Simulation summary

TaMnAl2 (space group P4/mmm), on the lattice of VMnAl2
functional: DFT (LDA)
net magnetic moment: 0.44 μB per atom

trigonal Hf$_{2}$SnSSe$_{5}$ (space group P3m1), -2% equibiaxial strain in (0001)
functional: r2SCAN+D3(BJ)
hole mass (harmonic mean over directions): 0.288 m_e
energy relative to the unstrained cell: 10.11 meV/atom
mean in-plane stress, positive in tension: -3.276 GPa

tetragonal CrNb$_{4}$ (space group I4/m)
functional: DFT (r2SCAN)
density: 8.432 g/cm³
mean distance to the nearest neighbour: 2.711 Å
lattice constant a: 7.240 Å
lattice constant c: 3.183 Å
mean distance from the Cr site to its 8 nearest neighbours: 2.711 Å

tetragonal UCu$_{2}$Si$_{2}$ (space group P4/nmm), +2% equibiaxial strain in (100)
functional: hybrid DFT (HSE06)
calculated band gap: 0.00 eV
expt.: unstrained UCu2Si2 (I4/mmm): band gap 0 eV (a metal, no gap)